Y₃OsZn₂ (P4/mmm, no. 123)
functional: PET-OMat-S (machine-learned potential)
lowest optical phonon at the zone centre (negative if imaginary): 69.63 cm⁻¹

BaCa₂O₃ (Immm, no. 71)
functional: r2SCAN+rVV10
formation energy: -3.02 eV/atom

Cs₄BeSb₂ (R3̄m, no. 166)
functional: BEEF-vdW
volume: 53.4 Å³/atom

Ca₂AuN (R3m, no. 160)
functional: PBEsol
volume: 19.5 Å³/atom
experimental value: Ca2AuN (Cmcm): volume 19.89 Å³/atom (diffraction)

CdSnS2 (P4/mmm), on the lattice of CdPbS2
functional: MS-PBEl
density of states within about 0.2 eV of the Fermi level: 0.161 states/eV per atom
mean Fermi velocity: 6.592 10⁵ m/s

NaLiTeO4 (I-4), +2.4% uniaxial strain along [110]
functional: PBEsol
calculated smallest direct gap: 3.061 eV

BaY₂ZnSe₅ (I4/mcm, no. 140), on the lattice of BaLa2ZnSe5
functional: HSE06
mean distance to the nearest neighbour: 2.757 Å
mean distance from the Y site to its 8 nearest neighbours: 3.073 Å

Cd3Mn3S2Se4 (P-3m1)
functional: HSE06
remark: not the ground state
volume: 20.9 Å³/atom